Calculated properties

Th2N2BrCl (P4mm), 1 + 1 superlattice | optB88-vdW | calculated E_g: 2.5 eV
sodium bismuth telluride NaBiTe2 (I4_1/amd) | r2SCAN | volume: 32 Å³/atom
Mn6AgZnCN (P4/mmm), 2 + 2 superlattice | PET-OMat-S (machine-learned potential) | volume: 12 Å³/atom
As3Ga2In4Sb3 (P-4m2), periodic 1/1 multilayer | PET-OMat-S (machine-learned potential) | volume: 31 Å³/atom
vanadium telluride VTe2, two-dimensional structure, 2L, θ = 180°, Te atop V | WC | largest single-site spin moment (m_max): 0.942 Bohr magnetons
Zr-Al-Fe compound ZrAlFe4 (Pmma), periodic 2/2 multilayer | PBEsol | ρ_calc: 7.354 g cm⁻³ | ⟨d_NN⟩: 2.463 Å | a-axis lattice constant: 4.821 Å | cell parameter along the b axis: 4.733 Å | lattice constant c: 6.760 Å | average nearest-neighbor distance around Zr (CN = 16): 2.858 Å
Co-Pd-Pt-Ni compound Co2PdPtNi2 (P3m1), periodic 1/1 multilayer | WC | calculated E_g: 0.0 eV
lead bismuth telluride PbBi2Te4, two-dimensional structure, bilayer, 180° twist, Te above subsurface Te | r²SCAN+rVV10 (remark: doubtful) | E_vac − E_CBM: 4.3 eV
CoGe2NiSi2 (R-3m), periodic 4/4 multilayer | PBEsol | formation energy: -0.4 eV/atom
Br3Cl3La2 (P-6), periodic 1/1 multilayer | PBEsol (remark: doubtful) | direction-averaged hole mass m_h (harmonic mean): 1.000 m₀
WC-type TaC (P-6m2) | r2SCAN | N(E) within ~0.4 eV of E_F: 0.729 states/eV per atom
In2SeS, sheet, two layers, turned 180°, S over Se | PBEsol+D3(BJ) (remark: doubtful) | ionization potential (IP): 5.7 eV
YHfC4 (Pmmm) | MS2 | N(E) within ~0.4 eV of E_F: 0.194 states/eV per atom
PbI2, sheet | SCAN | ionization potential (IP): 6.7 eV
gallium telluride GaTe, two-dimensional structure, two monolayers in the same orientation, tellurium above tellurium | PBE+D3(BJ) | ionization potential (IP): 5.0 eV
matlockite-type BaFI (P4/nmm) | PBE | volume: 30 Å³/atom [experiment: volume 28.74 Å³/atom (diffraction)]
zirconium tin sulfide ZrSnS4 (C2/m) | r²SCAN+D3(BJ) | formation energy: -1.2 eV/atom
zirconium molybdenum nitride ZrMoN2 (P-6m2) | r2SCAN | formation energy: -1.1 eV/atom
SeTeV, two-dimensional structure, two monolayers in the same orientation, selenium above tellurium | PBE | largest single-site spin moment (m_max): 0.853 Bohr magnetons
BiSbSeTe2, two-dimensional structure, 2L, θ = 180°, Te atop Se | optB86b-vdW | calculated smallest valence-to-conduction band gap at the same k-point: 0.535 eV
NaLiTeSe (P3m1), 4 + 4 superlattice | r2SCAN | volume: 26 Å³/atom
Ca2SeTe (P4/nmm), periodic 4/4 multilayer | PBEsol | ρ_calc: 4.194 g cm⁻³ | ⟨d_NN⟩: 2.963 Å | a-axis lattice constant: 4.321 Å | lattice constant c: 24.32 Å | average nearest-neighbor distance around Te (CN = 6): 3.093 Å | average nearest-neighbor distance around Se (CN = 6): 3.008 Å
TaNb5C3N3 (P31m), 1 + 1 superlattice | r2SCAN | volume: 11 Å³/atom
titanium molybdenum nitride TiMoN2 (P-6m2) | LDA | a-axis lattice constant: 2.853 Å | lattice constant c: 5.311 Å | ρ_calc: 7.624 g cm⁻³ | ⟨d_NN⟩: 2.114 Å | average nearest-neighbor distance around Ti (CN = 6): 2.118 Å
L12 GeNi3 (Pm-3m) | PBE | ρ_calc: 9.011 g cm⁻³ | ⟨d_NN⟩: 2.530 Å | a-axis lattice constant: 3.579 Å | average nearest-neighbor distance around Ge (CN = 12): 2.530 Å [experiment: a = 3.57 Å (ordered Cu3Au type)]
GeIn3Mg3Si (P1), periodic 2/2 multilayer | RPBE | volume: 25 Å³/atom
La-Cu-Sn compound LaCuSn (P6_3/mmc) | PBEsol | formation energy: -0.6 eV/atom
HgMg2Pt2Si2Tl (P3m1), periodic 3/3 multilayer | PBE | ρ_calc: 8.969 g cm⁻³ | ⟨d_NN⟩: 2.677 Å | a-axis lattice constant: 4.204 Å | lattice constant c: 32.66 Å | average nearest-neighbor distance around Hg (CN = 11): 2.960 Å | average nearest-neighbor distance around Tl (CN = 11): 3.427 Å
CHf2NTi2 (P2), periodic 2/2 multilayer | PBEsol | N(E) within ~0.4 eV of E_F: 0.542 states/eV per atom
MnSTe (P2/m) | HSE06 | magnetic moment: 1.1 Bohr magnetons per atom
tungsten sulfide WS2, two-dimensional structure | PBE+D3(BJ) | ionization potential (IP): 5.7 eV
Mo2SSeTe2 (P3m1) | LDA | calculated E_g: 0.4 eV